First-principles data

- Hf2TaAlC4 (Pmmm, no. 47): r2SCAN density of states within about 0.2 eV of the Fermi level 0.116 states/eV per atom
- ordered PtS0.5Se0.5 (P-4m2, no. 115), -2% uniaxial deformation along [110]: HSE06 volume 20.0 Å³ per atom
- BeZnTe2 (Pmn21): evGW@r2SCAN calculated band gap 2.84 eV
- SrAgIn2 (R3m, no. 160): optB88-vdW calculated band gap 0.00 eV
- Ca2Os2Ge2C (C2/m, no. 12), using the Ca2Fe2Ge2C cell parameters: HSE06 calculated band gap 0.00 eV
- Y3Cd2Ag (P4/mmm, no. 123): PBEsol (remark: without LO-TO splitting) highest zone-center phonon 146 cm⁻¹
- Nb3VO10 (P1): PBEsol volume 21.5 Å³ per atom
- B82-Zr2Al (P63/mmc, no. 194): LAK density of states within about 0.2 eV of the Fermi level 0.839 states/eV per atom
- Cs2HfCl4Br2 (C2/m, no. 12): vdW-DF3-opt1 (remark: doubtful) hole mass (harmonic mean over directions) 2.295 m_e
- BAl3Sb4 (R3m, no. 160), at 1 GPa: PBEsol lowest optical phonon at the zone centre (negative if imaginary) 37.58 cm⁻¹
- MgLaNO (P4/mmm, no. 123): LAK (remark: doubtful) hole mass (harmonic mean over directions) 0.699 m_e
- WSSe (P-3m1, no. 164), biaxial ε∥ = -1.6%, (0001) plane: LDA calculated smallest direct gap 1.935 eV; vs measured: WSSe (alloy, P63/mmc): optical gap 1.77 eV (1 layer, micro-photoluminescence peak)
- LiNbO3-type MgTiO3 (R3c, no. 161), -1% uniaxial deformation along [11-20]: HSE06 calculated band gap 5.10 eV; vs measured: unstrained MgTiO3 (R-3): band gap 3.7 eV (298 K)
- Na2HgSiTe4 (I-42m, no. 121): PBEsol (remark: doubtful: the gap is so narrow that the bands may be inverted) hole mass (harmonic mean over directions) 0.806 m_e
- CaZnIn5 (P4/mmm, no. 123): vdW-DF density of states within about 0.2 eV of the Fermi level 0.406 states/eV per atom
- MoSiC2 (P3m1, no. 156): HSE06 formation energy 0.21 eV per atom
- SrPtGe2Si (I4mm, no. 107): r2SCAN+rVV10 density of states within about 0.2 eV of the Fermi level 0.321 states/eV per atom
- Sr3InO (Pm-3m, no. 221): HSE06 volume 28.5 Å³ per atom
- BaSrCaF6 (Imm2): PBEsol (remark: without LO-TO splitting) highest zone-center phonon 344 cm⁻¹
- K2PtS2 (Cmc21, no. 36), at 1 GPa: DD-r2SCANH calculated band gap 2.99 eV
- Ta2Co (I4/mcm, no. 140), biaxial ε∥ = -1%, (110) plane: HSE06 volume 15.1 Å³ per atom; vs measured: unstrained Ta2Co (I4/mcm): volume 15.49 Å³/atom (diffraction)
- VPd3 (Pm-3m), +2.4% biaxial strain in the (111) plane, other dimensions held: SCAN+rVV10 (remark: not the ground state) density of states within about 0.2 eV of the Fermi level 1.195 states/eV per atom, mean Fermi velocity 2.312 10⁵ m/s, spin polarisation near the Fermi level 77.58 %, largest spin moment on one atom 1.657 μB, energy relative to the unstrained cell 21.00 meV/atom, mean in-plane stress, positive in tension 9.736 GPa
- PbSi3Ge4 (R3m): PET-OMAD-S (machine-learned potential) bulk modulus 64 GPa
- CuPt-ordered GaP0.5As0.5, biaxial ε∥ = +0.5%, (0001) plane: MS0 volume 21.7 Å³ per atom
- Au2Ga2Se3S (Cm, no. 8): r2SCAN volume 26.0 Å³ per atom
- Ni2CuAl5 (Pm, no. 6): BEEF-vdW formation energy -0.31 eV per atom
- SrPbWO6 (P312, no. 149): optB86b-vdW electron effective mass 0.46 electron masses
- Ba2Ag2SeTeBr2 (P4mm, no. 99): HISS+SOC calculated band gap 2.26 eV
- Ni3Ga (Pm-3m): HSE06 (remark: doubtful) volume 11.3 Å³ per atom
- Hf3TaBi2P2 (P3m1): LDA calculated band gap 0.00 eV
- Sr2SnBi2 (Cmc21): PET-OMat-S (machine-learned potential) (remark: without LO-TO splitting) highest zone-center phonon 134 cm⁻¹
- TiPdZnAl (F-43m, no. 216): PBEsol formation energy -0.52 eV per atom